Calculated properties

Compound  Symmetry  System  Method  Remark  Result  lab value
ordered Mg₀.₂₅Cd₀.₅Zn₀.₂₅S  P3m1, trigonal  -3.6% uniaxial strain parallel to [112̄0]  GW (G₀W₀@PBE)  -  computed smallest valence-to-conduction band gap at the same k-point 2.516 eV  -
rock-salt indium mononitride  -  +1.5% equibiaxial strain in (001)  GFN1-xTB (tight binding)  -  volume 14.7 Å^3/atom  unstrained InN (P63mc): volume = 15.39 Å³/atom (diffraction)
GeYSbSe₄  -  isolated sheet  HSE06@PBE  -  IP 6.07 eV  -
3R-MoSSe  R3m  +3% uniaxial strain along [11-20], other dimensions held  SevenNet-l3i5+D3(BJ) (machine-learned potential)  -  E(ε) − E(0) 7.926 meV/atom; applied uniaxial stress (σ > 0 for tension) 4.485 GPa  -
PbSn3O4  -  sheet  r2SCAN+D3(BJ)  -  computed smallest valence-to-conduction band gap at the same k-point 3.075 eV  -
rutile-type tungsten(IV) oxide  -  -  DFT (PBEsol)  -  DOS near EF (about ±0.2 eV) 0.321 states/eV per atom  -
double perovskite Cs2AgSbBr6  Fm-3m  -  PET-OMat-S (machine-learned potential)  -  bulk modulus K 23 GPa  -
β-mercury(I) molybdate  P2₁/c, monoclinic  +2.4% uniaxial deformation along [001], cell otherwise fixed  rev-vdW-DF2  -  mh* (harmonic average over directions) 0.809 m₀  -
MnFe₄B₂P  I4/mcm, tetragonal  -3% equibiaxial strain in (100)  DFT-LDA  -  total magnetic moment per atom 0.65 μB per atom  unstrained MnFe4B2P (alloy, tetragonal Cr5B3 type, I4/mcm): saturation moment per atom = 0.9387 μB (5 K, SQUID magnetometry)
ordered Ba₀.₈₇₅Ca₀.₁₂₅ZrO₃  Pm3̄m, cubic  in the unit cell of Sr₇CaZr₈O₂₄  DFT (PBEsol)  -  computed smallest valence-to-conduction band gap at the same k-point 3.183 eV  -
Hf₃VN₄  Pm3̄m, cubic  -  DFT (PBEsol)  doubtful; without LO-TO splitting  top zone-centre optical mode 566 cm^-1  -
AuAgZn₂  Fm3̄m, cubic  +1.6% equibiaxial strain in (001)  DFT (PBE)  -  min. optical phonon freq. at Γ (imag. as negative) 101.5 cm^-1  -
ordered Sn₀.₂₅Ge₀.₇₅  P4̄m2, tetragonal  +2% uniaxial deformation along [110], cell otherwise fixed  DFT (PBEsol)  -  computed band gap 0.00 eV  -
NiGa₂Se₄  I4̄2m, tetragonal  +0.5% equibiaxial strain in (001)  SevenNet-0 (machine-learned potential)  -  E(ε) − E(0) 0.192 meV/atom; mean biaxial stress (tension positive) 0.260 GPa  -
ordered CuRuAs₀.₅Sb₀.₅  P4mm, tetragonal  in the unit cell of Cu₂Fe₂AsSb  DFT (PBE)  -  DOS near EF (about ±0.2 eV) 0.508 states/eV per atom  -
ordered Sc₀.₅In₀.₅N  Cmmm, orthorhombic  -  DFT (PBEsol)  doubtful  mh* (harmonic average over directions) 0.667 m₀  -
Ti₂NbN₃  C2/m, monoclinic  -  DFT (PBEsol)  -  volume 9.7 Å^3/atom  -
HgAl₂S₄  Fd3̄m, cubic  -  SevenNet-0+D3(BJ) (machine-learned potential)  without LO-TO splitting  top zone-centre optical mode 416 cm^-1  -
WSSe  -  isolated sheet  MS2  doubtful  electron affinity 4.09 eV  -
PtNiSi  F4̄3m, cubic  -  r2SCAN meta-GGA  -  volume 14.4 Å^3/atom  -
ordered Mg₀.₅Cd₀.₅PbO₂  P4mm, tetragonal  -  DFT-LDA  -  mh* (harmonic average over directions) 1.178 m₀  -
CaBr₂ (calcium dibromide)  Pnnm, orthorhombic  in the unit cell of CaCl₂  DFT (PBEsol)  -  mh* (harmonic average over directions) 0.773 m₀  -
ordered Sr₀.₅Ca₀.₅TiO₃  I4̄2m, tetragonal  biaxially strained by +1.6% in the (001) plane, cell otherwise fixed  DFT (PBEsol)  -  average nearest-neighbor distance 2.077 Å; d_min(O–first shell) 1.953 Å; longest center-to-vertex distance in the O coordination polyhedron 1.975 Å  -
2H-stannic sulfide  -  +0.8% equibiaxial strain in (0001)  PBE+D3(BJ)  without LO-TO splitting  top zone-centre optical mode 329 cm^-1  unstrained SnS2 (P-3m1): highest zone-centre phonon = 339 cm⁻¹ (single crystal, room-temperature far-infrared reflectivity)